First-principles data

LiGaVO4 (C2) by DFT-r2SCAN → magnetic moment 0.0 μB per atom
monoclinic Cr5 Mg2 S7 (Cm, no. 8) by DFT-r2SCAN → magnetic moment 0.0 μB per atom
P5Te (C2/m) by r2SCAN+rVV10 → magnetic moment 0.0 μB per atom
rhombohedral ordered Mg$_{0.4}$Cd$_{0.6}$S (R3m, no. 160) by DFT-r2SCAN → magnetic moment 0.0 μB per atom
tetragonal N2 Sr2 Zn1 (I4/mmm, no. 139) by DFT-HSE06 → magnetic moment 0.0 μB per atom
SrMn2F6 (C2/m) by r2SCAN+U → magnetic moment 0.0 μB per atom
MnPtAs (P4/nmm) by DFT-PBE → magnetic moment 1.3 μB per atom
monoclinic Si1 Ta3 Te4 W1 (C2/m, no. 12) by r2SCAN+rVV10 → magnetic moment 0.0 μB per atom
rhombohedral Pt1 Ru1 Sb2 Zr2 (R3m, no. 160) by DFT-r2SCAN → magnetic moment 0.0 μB per atom
ZnGe3As2 (I-4m2) by rev-vdW-DF2 → magnetic moment 0.0 μB per atom
trigonal Co1 Li1 Na1 S2 (P3m1, no. 156) by DFT-HSE06 → magnetic moment 0.0 μB per atom
Lu5In3 (P63/mcm) by DFT-r2SCAN → magnetic moment 0.0 μB per atom
tetragonal Li1 Nd1 S2 (I4$_{1}$/amd, no. 141) by DFT-r2SCAN (remark: 4f moments left out) → magnetic moment 0.0 μB per atom
hexagonal Na1 Se1 (P$\bar{6}$2m, no. 189) by DFT-r2SCAN → magnetic moment 0.0 μB per atom
tetragonal B1 Cs1 F4 (I4$_{1}$/amd, no. 141) by DFT-PBE → magnetic moment 0.0 μB per atom
tetragonal Pt3 Sb1 (I4/mmm, no. 139) by DFT-PBE → magnetic moment 0.0 μB per atom
Ca2ZnAl2N4 (C2/c) by DFT-r2SCAN → magnetic moment 0.0 μB per atom
tetragonal F7 Mg2 Rb3 (I4/mmm, no. 139) by DFT-PBE → magnetic moment 0.0 μB per atom
rhombohedral Ca1 Hf1 O6 Sr3 (R$\bar{3}$c, no. 167) by DFT-r2SCAN → magnetic moment 0.0 μB per atom
ScCoH6 (Fm-3m) by DFT-r2SCAN → magnetic moment 0.0 μB per atom
monoclinic Bi1 Cd1 Cl1 O2 (P2$_{1}$/m, no. 11) by r2SCAN+U → magnetic moment 0.0 μB per atom
monoclinic La2 Mn1 Ni1 O6 (C2/m, no. 12) by r2SCAN+U → magnetic moment 0.5 μB per atom [experimental value: La2 Mn1 Ni1 O6 (P21/c): saturation moment per atom 0.424 μB (polycrystal, magnetisation at 5 K and 5 T)]
tetragonal F3 Fe1 Rb1 (I4/mcm, no. 140) by DFT-r2SCAN → magnetic moment 0.0 μB per atom [experimental value: F3 Fe1 Rb1 (phase not stated): saturation moment per atom 0.103 μB (1.46 K, weak spontaneous moment)]
tetragonal As1 Lu1 Zr1 (I4/mmm, no. 139) by DFT-r2SCAN → magnetic moment 0.0 μB per atom
U4BeSi3 (Pmmn) by DFT-r2SCAN → magnetic moment 0.0 μB per atom
cubic Co4 Hf1 Mg1 (F$\bar{4}$3m, no. 216) by DFT-PBE → magnetic moment 0.6 μB per atom
monoclinic ordered Hg$_{0.5}$Cd$_{0.5}$O (Cm, no. 8) by DFT-r2SCAN → magnetic moment 0.0 μB per atom
rhombohedral Co2 Ga1 Nb2 Sb1 (R3m, no. 160) by DFT-r2SCAN → magnetic moment 0.0 μB per atom
lithium niobate-type MgTiO$_{3}$ by DFT-r2SCAN → magnetic moment 0.0 μB per atom
tetragonal Co1 O6 Re1 Sr1 (P4/nmm, no. 129) by r2SCAN+U → magnetic moment 0.0 μB per atom
tetragonal Be1 H1 Ni2 (P$\bar{4}$m2, no. 115) by DFT-r2SCAN → magnetic moment 0.0 μB per atom
hexagonal Fe1 O6 Rh1 Sr2 (P$\bar{6}$m2, no. 187) by DFT-r2SCAN → magnetic moment 0.0 μB per atom